orthorhombic C2VW in Pmm2, #25; DFT-LDA; V/N: 9.6 Å3/atom
anatase O2Ti; MACE-MPA-0+D3(BJ) (machine-learned potential); ΔHf: -3.22 eV atom⁻¹ [expt.: formation enthalpy = -939.7 kJ/mol, or -3.246 eV/atom (anatase, 298 K)]
TaV2N3 in P-3m1; SevenNet-l3i5 (machine-learned potential); V/N: 9.4 Å3/atom
trigonal S in P3_121, #152; GGA-PBEsol; min. optical phonon freq. at Γ (imag. as negative): 112.4 cm-1; mean electronic dielectric constant ε∞: 5.789; isotropically averaged refractive index n(λ → ∞): 2.406; optical birefringence (extraordinary minus ordinary): 0.869 [expt.: S (Fddd): refractive index = 2.038 (native sulphur); S (α, orthorhombic, Fddd): size of the birefringence = 0.287 (single crystal, at 589 nm)]
orthorhombic HfSi2V in Cmmm, #65; GGA-PBE (remark: without LO-TO splitting); highest optical phonon frequency at Γ: 360 cm-1
trigonal C4Si3Ta in P3m1, #156, +1.6% [11-20] uniaxial strain, lateral dimensions fixed; GFN1-xTB (tight binding); DOS within ~0.4 eV of EF: 0.260 states/eV per atom
SnPbCd2Zn4Te8 in Pm, +2.4% biaxial strain in the (010) plane; r2SCAN meta-GGA; strain energy: 5.780 meV per atom; average in-plane stress (tensile positive): 1.230 GPa
D022 NbPd3 in I4/mmm, #139, under biaxial strain of -1.6% in the (100) plane; vdW-DF-C09; DOS within ~0.2 eV of EF: 0.487 states/eV per atom; mean magnitude of the group velocity on the Fermi surface: 4.515 10⁵ m/s
rhombohedral CdMgO4Zn2 in R3m, #160, under biaxial strain of -0.75% in the (0001) plane; GGA-PBE; a-axis length: 3.314 Å; c-axis length: 33.50 Å; volumetric mass density: 5.183 g/cm^3; mean NN distance: 2.011 Å; shortest Mg–neighbor distance in the first coordination shell: 1.963 Å; first-shell Mg bond distance (max.): 2.012 Å
alpha-GeSe; r2SCAN+rVV10; hole eff. mass (directional harmonic avg.): 1.147 mₑ
trigonal CrN6NbTi4 in P-3m1, #164, uniaxially strained by -1% along [0001]; PET-OMat-S (machine-learned potential); V/N: 9.7 Å3/atom
L12 Al3Lu, fixed LuGa3 cell; PBE+D4 (remark: doubtful); DOS within ~0.2 eV of EF: 0.353 states/eV per atom
hexagonal AgLi2 in P6/mmm, #191; GGA-PBE (remark: without LO-TO splitting); highest optical phonon frequency at Γ: 398 cm-1
trigonal N2NbTa in P3m1, #156; PET-OMat-S (machine-learned potential) (remark: without LO-TO splitting); highest optical phonon frequency at Γ: 665 cm-1
cubic O3PbRu in Pm-3m, #221, fixed BaRuO3 cell; GGA-PBEsol; compression modulus: 158 GPa [expt.: unstrained O3PbRu (orthorhombic perovskite Pbnm, Pnma): bulk modulus = 189.8 GPa (powder, 300 K, synchrotron XRD in diamond anvil cell)]
monoclinic Cd5Pb3Te8 in Cm, #8; GGA-PBE; V/N: 37.4 Å3/atom
ferroelectric orthorhombic O2Zr; PET-OMat-S (machine-learned potential); compression modulus: 190 GPa [expt.: O2Zr (P21/c): bulk modulus = 159 GPa (powder, 298 K, synchrotron X-ray diffraction under hydrostatic pressure)]
rhombohedral In2SeTe in R3m, #160, under biaxial strain of -1.5% in the (0001) plane; PBE+D3(BJ); a-axis length: 4.121 Å; c-axis length: 25.69 Å; volumetric mass density: 5.751 g/cm^3; mean NN distance: 2.744 Å; shortest Te–neighbor distance in the first coordination shell: 2.816 Å; first-shell Te bond distance (max.): 2.816 Å
β-Cu2HgI4, +2.4% [110] uniaxial strain, lateral dimensions fixed; GGA-PBE; hole eff. mass (directional harmonic avg.): 0.475 mₑ; strain energy: 1.818 meV per atom; uniaxial stress (+ tensile, − compressive): 0.741 GPa
monoclinic Br3I3Zr2 in Pm, #6; HSE06 hybrid DFT; calculated lowest direct band-gap energy E_dir: 0.622 eV
KYHf2O6 in Amm2, on the lattice of KLaHf2O6; GGA-PBEsol; effective mass of electrons: 1.10 mₑ
LuScO2I2 in P4mm; PBE+D3(BJ); calculated lowest direct band-gap energy E_dir: 2.814 eV
h-BN; rev-vdW-DF2; effective mass of electrons: 0.53 mₑ
HfWCoSi2 in I-4m2; GGA-PBEsol; ΔHf: -0.35 eV atom⁻¹